Compound  Space group  observed  Method  Remark  Result
VO  Pmmn  -  r2SCAN+U  -  μ_0M_s 0.00 T; energetic preference for ferromagnetism over the lowest-lying alternative ordering -329 meV per magnetic atom
orthorhombic MnCoGe  -  saturation moment per atom 1.287 μB (orthorhombic TiNiSi-type, literature measurement)  DFT (r2SCAN)  -  μ_0M_s 1.20 T; magnitude of the spin polarisation of the Fermi-level density of states 85 %; energetic preference for ferromagnetism over the lowest-lying alternative ordering 53.7 meV per magnetic atom
HoCoSn  Pnma  -  DFT (r2SCAN)  4f moments left out  μ_0M_s 0.00 T; magnitude of the spin polarisation of the Fermi-level density of states 0.00 %; energetic preference for ferromagnetism over the lowest-lying alternative ordering -62 meV per magnetic atom